Simulation summary

crystal	space group	system	method	remark	result	observed
Ta7Zr	P4/mmm	-	HSE06	-	near-Fermi-level density of states (DOS, window half-width ≈ 0.2 eV) 1.201 states/eV per atom	-
Ir6Lu2YCa3	Cmmm	-	PBEsol	-	formation energy from the elements -0.5 eV atom⁻¹	-
Cs2CaO2	P-3m1	-	HLE16	-	calculated Eg^dir 2.506 eV	-
monoclinic As2Se3	-	[001] axis strained uniaxially by -1%	r²SCAN+D3(BJ)	-	lattice parameter a 4.359 angstrom; lattice parameter b 10.01 angstrom; lattice constant c 12.65 angstrom; ρ 4.923 g/cm³; mean nearest-neighbour (NN) spacing 2.404 angstrom; shortest As–neighbor distance in the first coordination shell 2.390 angstrom	As2Se3 (P21/c): a = 4.3, b = 9.94, c = 12.906 Å (X-ray diffraction, on the paper's own axes); unstrained As2Se3 (monoclinic, P21/c): density = 4.85 g/cm³ (single crystal, 293 K)
CuAuSc	Cmcm	-	HSE06	-	near-Fermi-level density of states (DOS, window half-width ≈ 0.2 eV) 0.388 states/eV per atom	-
SnBaS2	P2_1/m	-	r2SCAN	-	formation energy from the elements -1.4 eV atom⁻¹	-
Ru2LaP2	I4/mmm	-	HISS	-	calculated bandgap 0.0 eV	band gap = 0 eV (a metal, no gap)
Bi2InSc6S3	C2/m	-	HSE06	-	average volume per atom 21 A^3/atom	-
PtTa2	I4/mmm	-	HSE12s	-	near-Fermi-level density of states (DOS, window half-width ≈ 0.2 eV) 0.824 states/eV per atom; mean carrier speed at the Fermi energy 4.412 10⁵ m/s	-
ScTiZr6Cu4	I4mm	+2.4% biaxial strain in the (001) plane	SevenNet-l3i5 (machine-learned potential)	without LO-TO splitting	highest optical phonon frequency at Γ 205 cm-1	-
Heusler TiCo2Al	Fm-3m	-	HSE06	doubtful	near-Fermi-level density of states (DOS, window half-width ≈ 0.2 eV) 0.207 states/eV per atom; degree of spin polarisation around EF 93.54 %; maximum site-projected spin moment 1.124 μB	ordered moment = 0.35 μB (for Co)
WBaF6	Fm-3m	[001] axis strained uniaxially by -2%	r²SCAN+rVV10	doubtful: the average over energy may be far from the value at the Fermi level itself, and can even change the other way	near-Fermi-level density of states (DOS, window half-width ≈ 0.2 eV) 1.947 states/eV per atom	-
TaW3GeSi7	P4mm	-	r2SCAN	-	electrical resistivity at 300 K 20 μΩ·cm	-
Sr2SH2	I4/mmm	-	DD-RSH-CAM	-	calculated bandgap 4.2 eV	-
BiCd6Ba2Sb	Amm2	lattice parameters set to Ba2In6BiSb values	r2SCAN	-	mean nearest-neighbour (NN) spacing 3.115 angstrom; average first-shell bond length around the Cd site 3.193 angstrom	-
TiAl3-type Pd3Ta	-	[100] axis strained uniaxially by +1.2%	HSE06	-	calculated bandgap 0.0 eV	-